Simulation summary

1. monoclinic SiO2 in Cc: BKS (force field) (remark: doubtful: it relaxed to a cell whose proportions differ from the given one's by over 8%) volume per atom 14.6 Å^3/atom; vs experiment: volume 14.74 Å³/atom (diffraction)
2. tetragonal Ti2PbSrO6 in P4/mmm, biaxially strained by -3% in the (001) plane: vdW-DF-cx (remark: doubtful) conduction-band effective mass 0.61 m0
3. tetragonal V3YSr2O8 in P4/mmm: PBE+U E_f -2.95 eV per atom
4. monoclinic Mn2LiNaO4 in P2, uniaxial [001] strain of -2%: SevenNet-0+D3(BJ) (machine-learned potential) strain-induced change in total energy 1.783 meV per atom, uniaxial stress (tension positive) -2.798 GPa
5. tetragonal GeSnO2 in P4/nmm, under 2 GPa: rev-vdW-DF2 length of lattice vector a 3.708 Å, lattice parameter c 8.911 Å, density ρ 6.053 g/cm^3, avg. NN distance r_NN 2.132 Å, shortest bond length from O to its first coordination sphere 2.107 Å, largest O–ligand distance in the first coordination shell 2.208 Å
6. rhombohedral Ru4GeSi3 in R3, uniaxial [0001] strain of +4.5%: DFT (PBEsol) strain-induced change in total energy 25.31 meV per atom, uniaxial stress (tension positive) 13.33 GPa
7. WVS2Se2, sheet, in-plane uniaxial ε = +1%, ⊥ shortest lattice translation: DFT (PBE) D(E) averaged from about 0.2 eV below to about 0.2 eV above E_F 0.558 states/eV per atom
8. monoclinic TaY2PO8 in Cm: HSEsol calculated E_g (direct) 4.856 eV
9. hexagonal Ni2Ge in P6_3/mmc: DFT (PBEsol) volume per atom 11.4 Å^3/atom
10. monoclinic Cu2NiRu in Cm, biaxially strained by -2% in the (100) plane: DFT (PBE) length of lattice vector a 9.519 Å, b 2.485 Å, lattice parameter c 4.491 Å, density ρ 9.943 g/cm^3, avg. NN distance r_NN 2.485 Å, shortest bond length from Ni to its first coordination sphere 2.485 Å
11. orthorhombic Co2NiSi6 in Immm: WC calculated E_g 0.00 eV
12. trigonal Al2GaB3Sb6 in P3m1: DFT (PBEsol) minimum optical phonon frequency ω_min at the Γ point (imaginary modes negative) 30.48 cm^-1
13. MoTe2, sheet, in-plane uniaxial ε = -1.6%, ⊥ shortest lattice translation: HSE06@PBE ionization potential (IP) 4.95 eV
14. rhombohedral RuTiCN in R3m: DFT (LDA) D(E) averaged from about 0.2 eV below to about 0.2 eV above E_F 0.638 states/eV per atom, average Fermi velocity 2.542 10⁵ m/s
15. rhombohedral AlGaAsSb in R3m, biaxially strained by +1.5% in the (0001) plane: HSE06@PBE calculated E_g (direct) 0.906 eV
16. rhombohedral Sn3ZrTe8 in R-3m: DFT (PBEsol) elastic stiffness c33 35.87 GPa, elastic stiffness c44 6.59 GPa
17. Ba3La2Bi3 in P-4m2: DFT (r2SCAN) (remark: doubtful: it includes the strain energy of another functional's geometry) E_f -0.74 eV per atom
18. rhombohedral Ga4P2AsSb in R3m: r²SCAN+SOC K_0 71 GPa
19. NiAs-type MnSb in P6_3/mmc, FM ordering: MS2 D(E) averaged from about 0.4 eV below to about 0.4 eV above E_F 0.484 states/eV per atom, DOS spin polarization near E_F 1.75 %, largest on-site spin moment 3.428 μ_B; vs experiment: MnSb (P63/mmc): ordered moment 3.3 μB (powder, for Mn, 293 K, form factor extrapolated to H = 0, neutron diffraction)
20. rhombohedral Co3NiLi2O8 in R3m, under 4.5 GPa: MACE-MPA-0 (machine-learned potential) volume per atom 9.3 Å^3/atom
21. InGaAsSb in R3m, at 6 GPa: PET-OMat-S (machine-learned potential) volume per atom 26.9 Å^3/atom
22. LaNi3B4O12 in R32: DFT (PBEsol) magnetization M 0.15 Bohr magnetons per atom
23. trigonal Mo3WS6Se2 in P3m1, biaxially strained by +3% in the (0001) plane: PBE+D3(BJ) out-of-plane strain ε_⊥ for the (0001) orientation -1.094 %
24. orthorhombic Ag2Pt3Ru5 in Cmmm, uniaxial [100] strain of -1.5%: CHGNet 0.3.0 (machine-learned potential) strain-induced change in total energy 0.548 meV per atom, uniaxial stress (tension positive) -0.809 GPa
25. tetragonal NbAlSr2O6 in P4/mmm: hybrid DFT (HSE06) calculated E_g 1.78 eV
26. rhombohedral Ni3TeO6 in R3, biaxially strained by -1% in the (0001) plane: SCAN magnetization M 0.20 Bohr magnetons per atom
27. TiNbCN in P4/mmm: DFT (PBE) volume per atom 10.5 Å^3/atom
28. B2 YZn in Pm-3m: DFT (PBEsol) D(E) averaged from about 0.2 eV below to about 0.2 eV above E_F 1.142 states/eV per atom, average Fermi velocity 2.914 10⁵ m/s, unscreened plasma energy averaged over polarisation directions 4.159 eV, orientationally averaged ρλ figure of merit 10.09 10⁻¹⁶ Ω m²
29. ZrRuSi in P-62m, -3% biaxial strain in the (0001) plane: PET-OMAD-S (machine-learned potential) strain-induced change in total energy 22.45 meV per atom, average of the two in-plane principal stresses (tension taken as positive) -8.238 GPa
30. trigonal HgSrBaAs2 in P3m1: DFT (PBE) (remark: doubtful: it includes the strain energy of another functional's geometry) E_f -0.77 eV per atom
31. monoclinic ZnMg5O6 in P2/m, +2.25% shear deformation between [001] and [100]: DFT (PBE) static ε_r 12.9
32. trigonal FeCoNa2O4 in P-3m1: DFT (PBE) volume per atom 10.3 Å^3/atom